First-principles data

| Compound | Symmetry | Case | Functional | Remark | Magnetic moment [μ_B/atom] | experiment |
|---|---|---|---|---|---|---|
| Fe6BSi2 | P-62m | -1.5% biaxial strain in the (0001) plane | DFT-r2SCAN | - | 1.48 | - |
| LaCrC2 | Amm2 | spins parallel | AM05 | - | 0.29 | - |
| NiIn2O4 | Imma | - | DFT-HSE06 | - | 0.29 | - |
| TiMnAg6 | P4/mmm | - | DFT-PBEsol | - | 0.77 | - |
| CdTiVO4 | Cm | - | DFT-HSE06 | - | 0.43 | - |
| BaLaMnO4 | I4mm | - | DFT-HSE06 | - | 0.57 | - |
| Co2Cu2Ni3 | Cm | - | DFT-HSE06 | doubtful: the cell isn't fully relaxed | 0.95 | - |
| IrNi5 | Cmmm | - | DFT-PBEsol | doubtful | 0.50 | - |
| Mn4FeRu3Ni4Ga4 | P-43m | - | DFT-PBEsol | - | 1.00 | - |
| Co2Ru4Ni6Cu3 | C2/m | - | DFT-PBEsol | - | 0.23 | - |
| FeSnPb | Ima2 | spins alternating (110) planes | DFT-r2SCAN | - | 0.00 | - |
| L12 FePd3 | Pm-3m | -1.6% uniaxial strain along [110] | PBEsol+SOC | - | 1.07 | unstrained FePd3 (Cu3Au type, Pm-3m): saturation moment per atom = 1 μB (approximate value) |
| MnMoAs2 | Pmn2_1 | spins 90° spiral | DFT-r2SCAN | - | 0.00 | - |
| CsCrTe2 | R3m | - | DD-r2SCANH | - | 0.75 | - |
| VTi5Al2 | R-3m | - | DFT-HSE06 | - | 0.53 | - |
| Cu2MnCl4 | I-4 | - | DFT-PBEsol | - | 0.71 | - |
| NpAlGa | P6/mmm | +3.6% biaxial strain in the (0001) plane, other dimensions held | PBEsol+SOC | - | 1.12 | - |
| CoBiO3 | Pm-3m | - | r2SCAN+SOC | - | 0.00 | - |
| TiMn2Ga | Fm-3m | on the lattice of TiRu2Ga | r2SCAN+SOC | doubtful | 1.18 | - |
| Nb8Co | Fmmm | at 4 GPa | DFT-PBEsol | - | 0.01 | - |
| Ti3MoRu3Co | P4mm | +3% biaxial strain in the (100) plane | DFT-PBEsol | - | 0.18 | - |
| L21 TaCo2Al | - | -1% biaxial strain in the (110) plane | vdW-DF-cx | - | 0.41 | unstrained TaCo2Al (Fm-3m): saturation moment per atom = 0.375 μB |
| C8H32B6CrO2 | P2_1/c | at 6 GPa | r2SCAN+SOC | not the ground state; doubtful: the run may have ended in a false, metastable or unconverged electronic or spin state | 0.04 | - |
| H4MnO2F2 | C2/m | - | r2SCAN+rVV10 | - | 0.56 | - |
| CoNi | Pmma | at 20 GPa | DFT-r2SCAN | - | 1.29 | CoNi (alloy, Fm-3m) at ambient pressure: saturation moment per atom = 1.235 μB (magnetic induction) |
| NpPt2Ge2 | I4/mmm | - | DFT-HSE06 | not the ground state; doubtful: it relaxed to a cell whose proportions differ from the given one's by over 8% | 0.87 | - |
| CrIr2Sn | Fm-3m | - | optB86b-vdW | - | 1.00 | - |
| LaY2Co4Ga2 | C2/m | +2.25% uniaxial strain along [001] | WC | - | 0.30 | - |
| Co6Fe3Al2In | Immm | -1.5% uniaxial strain along [100] | DFT-HSE06 | - | 1.39 | - |
| TiMnTe8 | P422 | - | DFT-HSE06 | - | 0.38 | - |
| BaRuO4 | I41/amd | - | DFT-PBEsol | - | 0.00 | - |
| Gd3S2F4 | I4/mmm | -1.5% uniaxial strain along [001] | DFT-PBEsol | - | 2.26 | - |